Simulation summary

Within PBE+D3(BJ), Al₂Ga₂InSb₅ (space group Imm2, no. 44) (biaxially strained by -2% in the (100) plane) is found to have a mean atomic volume of 29.7 Å3/atom.

Within DFT-PBE, MoSiC₂ (space group R3m, no. 160) (biaxially strained by +1.2% in the (101̄0) plane) is found to have a mean atomic volume of 11.9 Å3/atom.

Nb3WO8 (space group P2/m) (at 10 GPa) was studied in DFT-PBE, where its mean atomic volume equals 11.4 Å3/atom.

Within DFT-PBEsol, SnGe₂SiO₈ (space group C2, no. 5) (biaxially strained by +3% in the (100) plane) is found to have a mean atomic volume of 16.0 Å3/atom.

TiTaCoAl3 (space group Amm2) was studied in DFT-PBE, where its mean atomic volume equals 15.1 Å3/atom.

In the lab, InSb (F-43m) shows a volume of 33.98 Å³/atom (diffraction). Within PET-OMat-S (machine-learned potential), wurtzite InSb is found to have a mean atomic volume of 36.5 Å3/atom.

Within DFT-PBEsol, Sn₂SeTe (space group R3̄m, no. 166) is found to have a mean atomic volume of 28.5 Å3/atom.

AlTlPAs (space group Pmm2, no. 25) was studied in PET-OMat-S (machine-learned potential), where its mean atomic volume equals 25.7 Å3/atom.